formula & symmetry & case & expt. & functional & remark & result \\
\hline
Ge7C & Amm2, #38 & - & - & GFN1-xTB (tight binding) & - & lowest optical phonon at the zone centre (negative if imaginary) -109.5 cm⁻¹ \\
SrPbP & P-6m2, #187 & - & - & SCAN & - & computed band gap 0.00 eV \\
Co3NiSi8 & R-3m & - & - & PBE & - & volume 12.9 Å³/atom \\
MoTaS3Se & P-6m2, #187 & with the lattice vectors of MoReS3Se & - & PBE+D3(BJ) & doubtful & spin polarisation near the Fermi level -2.20 % \\
NaLaO2 & R-3m & - & - & PBE & - & computed smallest direct gap 4.076 eV \\
PbFCl-type BiOBr & - & - & density = 8.082 g/cm³ (tetragonal, E0_1 type), a = 3.925 Å (powder) & PBE+D3(BJ) & - & density 8.058 g/cm³; mean distance to the nearest neighbour 2.620 Å; lattice constant a 3.936 Å; lattice constant c 8.109 Å; mean distance from the Br site to its 17 nearest neighbours 3.599 Å \\
BiSbSe2Te & - & isolated sheet, in-plane strain: +2%, biaxial & - & r2SCAN & - & computed smallest direct gap 1.277 eV \\
Sn5STe4 & I4/mmm & - & - & PET-MAD-S 1.6 (machine-learned potential) & - & elastic constant C44 9.23 GPa; Poisson's ratio (Hill average) 0.283; longitudinal speed of sound in a polycrystal 3.307 km/s; transverse speed of sound in a polycrystal 1.819 km/s; elastic Debye temperature 191.9 K \\
Ga2Al2PAs3 & Cm, #8 & uniaxial strain ε = +1% along [100] & - & HSE06@PBE & - & computed band gap 1.83 eV \\
ZrSi3O8 & Fmm2, #42 & +3% (100) biaxial strain & - & AM05 & - & electron effective mass 1.60 m_e \\
β-NiAl & - & - & C11 = 211.5 GPa (B2), C12 = 143 GPa (B2, single crystal, 298 K), C44 = 116.8 GPa (single crystal) & EAM (force field) & - & elastic constant C11 114.2 GPa; elastic constant C12 95.87 GPa; elastic constant C13 95.28 GPa; elastic constant C33 74.68 GPa; elastic constant C44 64.40 GPa \\
AuCuBr2 & P-4m2 & - & - & PBE+D3(BJ) & - & formation energy -0.10 eV/atom \\
LaScAl2O6 & R32, #155 & - & - & MACE-MPA-0+D3(BJ) (machine-learned potential) & - & lowest optical phonon at the zone centre (negative if imaginary) -221.7 cm⁻¹ \\
CuAl2 & I4/mmm, #139 & - & - & SCAN & - & density of states within about 0.2 eV of the Fermi level 0.340 states/eV per atom; mean Fermi velocity 11.75 10⁵ m/s \\
RbLaSn2O6 & I-42m, #121 & - & - & PBEsol & - & computed smallest direct gap 1.491 eV \\
HfZrTi2Si4 & Pmmm, #47 & - & - & PW91 & doubtful: it includes the strain energy of another functional's geometry & formation energy -0.47 eV/atom \\
KAs2 & Fd-3m & - & - & MACE-MPA-0 (machine-learned potential) & - & bulk modulus 52 GPa \\
K5AuPSb & P63mc, #186 & - & - & LDA & - & computed smallest direct gap 0.691 eV \\
La2TiNiO6 & P4/mmm, #123 & - & - & MACE-MPA-0 (machine-learned potential) & - & volume 12.2 Å³/atom \\
Ga2S3 & Imm2, #44 & at p = 4 GPa & Ga2S3 (γ, F-43m) at ambient pressure: static permittivity = 7.5 (298 K, infrared reflectivity) & LDA & - & static dielectric constant 10.4 \\
RuPtAgAl & F-43m, #216 & - & - & PET-OMat-S (machine-learned potential) & - & volume 15.1 Å³/atom \\
akimotoite (MgSiO3) & - & uniaxially strained by +2% along [0001], zero transverse strain & - & r2SCAN+rVV10 & - & energy relative to the unstrained cell 4.032 meV/atom; uniaxial stress, positive in tension 7.282 GPa \\
Hf2ZrNi3Si3 & P21/m, #11 & - & - & PBE & - & magnetic moment 0.00 μB/atom \\
Cd5Zn5S2Te8 & Cm, #8 & - & - & PBEsol & - & lattice constant a 35.62 Å; lattice constant b 4.340 Å; lattice constant c 7.526 Å; density 5.647 g/cm³; mean distance to the nearest neighbour 2.599 Å; β of the conventional cell 93.94 ° \\